Computed values

| compound | symmetry | experiment | method | volume [Å³ per atom] |
|---|---|---|---|---|
| Ti2N2F | I4/mmm | - | r2SCAN | 10 |
| Cu3Pt3S8 | R-3m | - | r2SCAN | 18 |
| PbSb2O6-type CaSb2O6 | P-31m | volume = 13.27 Å³/atom (294 K, diffraction) | r²SCANh | 13 |
| Mg2CdZnS4 | Pmn21 | - | r²SCAN+rVV10 | 22 |
| ZrSnO3 | R-3 | - | r2SCAN | 18 |
| CaB2C6 | P6/mmm | - | r²SCAN+rVV10 | 11 |
| CaCu2Si | P63/mmc | - | r2SCAN | 18 |
| Ca3CoNb2O9 | P21/c | - | r2SCAN | 12 |
| SrPdIn4 | Cmcm | - | r2SCAN | 25 |
| Sn2Te3 | Pnma | - | HSE06 | 34 |
| Cu2MgIn2S5 | C2221 | - | HSE06 | 22 |
| Ba2Ag3In2 | Cmcm | - | r2SCAN | 29 |
| Hf2PtCu | P21/m | - | r2SCAN | 18 |
| AuGeAs | C2 | - | r²SCAN+rVV10 | 21 |
| SrSc2Se4 | Fd-3m | - | r2SCAN | 29 |
| TiSe5 | Cmcm | - | r²SCAN+D4 | 25 |
| AgMg2InS4 | Cm | - | r2SCAN | 24 |
| Na5UO5 | C2/m | - | r2SCAN | 14 |
| Sc12MgNi6 | Im-3 | - | r2SCAN | 20 |
| bismuth(III) arsenate | I41/a | volume = 12.58 Å³/atom (diffraction) | r²SCAN+rVV10 | 13 |
| PbSnTeO6 | P-31c | - | r2SCAN | 15 |
| Cu4MnSe4 | P-43m | - | r2SCAN | 19 |
| FeCoSi | P-3m1 | - | r2SCAN | 11 |
| Co2CuGe2 | P-6m2 | - | OFR2 | 13 |